Simulation summary

* senarmontite (Sb2O3): vdW-DF3-opt2 V/N 17.2 A^3/atom [measured: volume 17.10 Å³/atom (diffraction)]
* zinc molybdenum oxide (Zn2Mo3O8) (P63mc): HSEsol V/N 10.7 A^3/atom [measured: volume 11.00 Å³/atom (18 K, diffraction)]
* rhenium phosphide (Re2P) (Pnma): HSE06 hybrid DFT V/N 13.4 A^3/atom [measured: volume 13.62 Å³/atom (diffraction)]
* Mn2Mo3O8 (P63mc): SCAN V/N 11.3 A^3/atom [measured: volume 11.50 Å³/atom (diffraction)]
* terbium boride (TbB4) (P4/mbm): r2SCAN0 V/N 10.1 A^3/atom [measured: volume 10.22 Å³/atom (diffraction)]
* cubic CsPbCl3: rev-vdW-DF2 V/N 36.2 A^3/atom [measured: volume 35.22 Å³/atom (diffraction)]
* Li2MoO4 (R-3): DFT (PBEsol) V/N 13.5 A^3/atom [measured: volume 13.49 Å³/atom (150 K, diffraction)]
* hcp Sc: DFT (PBE) V/N 24.6 A^3/atom [measured: volume 25.00 Å³/atom (diffraction)]
* Rb3Sb2Br9 (P-3m1): DFT (PBEsol) V/N 35.7 A^3/atom [measured: volume 37.89 Å³/atom (diffraction)]
* K2AgIn3Se6 (C2/c): vdW-DF2 V/N 33.5 A^3/atom [measured: volume 29.69 Å³/atom (293 K, diffraction)]
* titanium chloride (TiCl4) (P21/c): r2SCAN+D3 V/N 29.3 A^3/atom [measured: volume 29.62 Å³/atom (150 K, diffraction)]
* cesium potassium manganese fluoride (Cs2KMnF6) (Fm-3m): vdW-DF-cx V/N 18.5 A^3/atom
* BeAl6O10 (P21/c): PET-OMATPES (a learned potential that was trained on r2SCAN), at its own relaxed structure and not DFT's V/N 8.6 A^3/atom
* ReO3-type ScF3: r2SCAN+rVV10 V/N 16.3 A^3/atom [measured: volume 16.15 Å³/atom (300 K, diffraction)]
* cobalt gallium oxide (CoGa2O4) (Imma): HSE06+D3 V/N 10.1 A^3/atom
* Zr5Pb3 intermetallic (P63/mcm): PET-OMat (a learned potential that was trained on PBE), at its own relaxed structure and not DFT's V/N 23.8 A^3/atom [measured: volume 23.04 Å³/atom (diffraction)]
* filled skutterudite LaOs4Sb12: B3LYP V/N 25.1 A^3/atom
* β-CdTeO3 (Pnma): LAK V/N 15.8 A^3/atom [measured: volume 14.95 Å³/atom (293 K, diffraction)]
* CaC2-type LuC2: r2SCAN+D3 V/N 12.5 A^3/atom
* CdSb (Pbca): PET-MAD (a learned potential that was trained on r2SCAN), at its own relaxed structure and not DFT's V/N 29.3 A^3/atom [measured: volume 28.46 Å³/atom (diffraction)]
* Ca4PrO(BO3)3 (Cm): r2SCANh V/N 12.8 A^3/atom [measured: volume 13.05 Å³/atom (296 K, diffraction)]
* LuCd4O(BO3)3 (Cm): DFT (PBE) V/N 12.2 A^3/atom [measured: volume 11.77 Å³/atom (293 K, diffraction)]
* zinc-blende CdSe: B3LYP V/N 30.3 A^3/atom [measured: CdSe (P63mc): volume 28.05 Å³/atom (diffraction)]
* Na2In2GeSe6 (Cc): SCAN V/N 28.9 A^3/atom [measured: volume 28.33 Å³/atom (293 K, diffraction)]
* L12 TaRh3 (Pm-3m): r2SCAN meta-GGA V/N 14.5 A^3/atom [measured: volume 14.38 Å³/atom (diffraction)]
* CeRu2Si2 (I4/mmm): rev-vdW-DF2 V/N 16.9 A^3/atom [measured: volume 17.15 Å³/atom (diffraction)]
* CsErZnTe3 (Cmcm): BEEF-vdW V/N 37.8 A^3/atom [measured: volume 35.01 Å³/atom (153 K, diffraction)]
* magnesium silicide (Mg2Si) (Fm-3m): AM05 V/N 21.1 A^3/atom [measured: volume 21.22 Å³/atom (diffraction)]
* half-Heusler MnNiSb: vdW-DF3-opt2 V/N 16.8 A^3/atom [measured: volume 17.16 Å³/atom (diffraction)]
* Pr2Te4O11 (C2/c): revPBE V/N 17.5 A^3/atom [measured: volume 15.30 Å³/atom (diffraction)]
* barium tantalum selenide (Ba3Ta2Se9) (P21/c): r2SCAN0 V/N 29.1 A^3/atom [measured: volume 28.37 Å³/atom (273 K, diffraction)]
* gadolinium iron oxide (GdFeO3) (Pnma): rev-vdW-DF2 V/N 11.5 A^3/atom [measured: volume 11.50 Å³/atom (diffraction)]